Computed values

DFT (LDA) predicts that the (101) surface plane of Ba<sub>3</sub>Mg<sub>2</sub> (space group P4/mmm) (16.8 Å thick film) has a calculated energy band gap of 0.00 eV.
r2SCAN+rVV10 gives GeO (space group Pmn2<sub>1</sub>) a calculated energy band gap of 1.23 eV.
DFT-HSE06 predicts that the (110) surface of LiMgN (space group F-43m) (8.8 Å film) has a calculated energy band gap of 2.26 eV. Measurements on bulk LiMgN (alloy, Fm-3m) find a band gap of 3.3 eV.
r2SCAN+SOC predicts that the (001) surface plane of Ti<sub>3</sub>MoC<sub>3</sub> (space group Cmcm) (8.6 Å thick film) has a calculated energy band gap of 0.00 eV.